PdSeS (010) [#14], 8.5 Å thick film by PBE (remark: doubtful: so small a gap may close between the k-points) => calculated energy gap 0.0 eV; vs lab value: bulk PdSeS (alloy, Pbca): band gap 0.65 eV
Ge4O2SeTe [Pm] by MS2 (remark: doubtful: the gap is so narrow that the bands may be crossed or inverted) => calculated energy gap 0.1 eV
InAs (indium arsenide) [#205], (001) surface plane, 3.7 Å thick film by PBE => calculated energy gap 1.7 eV; vs lab value: bulk InAs (phase not stated): band gap 0.36 eV (direct, approximate value)
GaAl3Sc4In2Y2N12 [#5] by B3LYP => calculated energy gap 3.3 eV